Calculated properties

PBEsol run on Sc₂Ni₂Zn [Immm] finished: volume = 15 Å³ per atom
PET-OMat-S (machine-learned potential) run on Co₂RuSi₂ [R3m] finished: volume = 12 Å³ per atom
r2SCAN run on Cu₂AlBSe₄ [I-4] finished: volume = 19 Å³ per atom
PET-OMAD-S (machine-learned potential) run on Tl₄HClBr₂ [P2/m] finished: volume = 30 Å³ per atom
PET-MAD-S 1.6 (machine-learned potential) run on Sr4ZnCd [P4/nmm] finished: volume = 39 Å³ per atom
SevenNet-l3i5 (machine-learned potential) run on CaPb2Se3 [I4/mmm] finished: volume = 29 Å³ per atom
r²SCAN+rVV10 run on mitrofanovite Pt₃Te₄ finished: volume = 24 Å³ per atom [expt.: volume 23.21 Å³/atom (diffraction)]
PET-OMat-S (machine-learned potential) run on CsHSb₂MoO₉ [P2₁/c] finished: volume = 17 Å³ per atom
r2SCAN run on Pb₂YNbO₆ [C2/m] finished: volume = 14 Å³ per atom
SevenNet-0 (machine-learned potential) run on TiTaRe₄ [F-43m] finished: volume = 17 Å³ per atom
PBEsol run on Y6WO12 [R-3], +2% uniaxial strain along [0001] finished: volume = 13 Å³ per atom [expt.: unstrained Y6WO12 (R-3): volume 13.45 Å³/atom (diffraction)]
r²SCAN+D3(BJ) run on C16H28AgN2O2 [C2/c] finished: volume = 9 Å³ per atom
r2SCAN run on Ti₃TaMn₄ [C2/m] finished: volume = 13 Å³ per atom
PBEsol run on Cd₂ZnO₃ [P-3m1] finished: volume = 12 Å³ per atom
PET-OMAD-S (machine-learned potential) run on Pb₄SSe₂Te [Cmmm] finished: volume = 29 Å³ per atom
PBEsol run on PtPdSb₄ [Fd-3m] finished: volume = 23 Å³ per atom
r2SCAN run on Hf₂TiSiO₈ [P2/m], under an applied pressure of 9 GPa finished: volume = 10 Å³ per atom
HSE06 run on tetragonal strontium hafnate, under an applied pressure of 3 GPa finished: volume = 13 Å³ per atom
MACE-MPA-0 (machine-learned potential) run on Sr₄MgS₅ [I4/mmm] finished: volume = 26 Å³ per atom
MACE-MPA-0 (machine-learned potential) run on Mn₃Fe₃PdNi [Cmme] finished: volume = 13 Å³ per atom
PBEsol run on MgCrSi₄O₁₀ [P4/ncc] finished: volume = 12 Å³ per atom
Stillinger-Weber (force field) run on ordered ZnS₀.₅Se₀.₅ [Cm], Cm ordering, 61% unlike pairs finished: volume = 21 Å³ per atom
r²SCAN+rVV10 run on NiO₂ (nickel dioxide) [Fm-3m] finished: volume = 8 Å³ per atom
SCAN+rVV10 run on stannite Cu2ZnSiTe4 [I-42m] finished: volume = 26 Å³ per atom
PBEsol run on Ca₂CoAu₃ [C2/m] finished: volume = 19 Å³ per atom
r2SCAN run on Hg₄Be₃Se₂Te₅ [R3m] finished: volume = 28 Å³ per atom
HSE06 run on TiSiGe [Amm2], +1.5% biaxial strain parallel to (010) finished: volume = 15 Å³ per atom
PBEsol run on pyrochlore Y₂V₂O₇, under an applied pressure of 4.5 GPa finished: volume = 11 Å³ per atom
HSE06 run on Ti₅In₃ [Cmmm] finished: volume = 19 Å³ per atom
LDA run on UFeS₃ [Cmcm], uniaxially strained by +2.4% along [001] finished: volume = 16 Å³ per atom
PBEsol run on Pb₃Zn₂STe₄ [R3m], under an applied pressure of 1.5 GPa finished: volume = 27 Å³ per atom
PBEsol run on LaY3Ag2 [P4/mmm], +2.4% uniaxial strain along [110] finished: volume = 27 Å³ per atom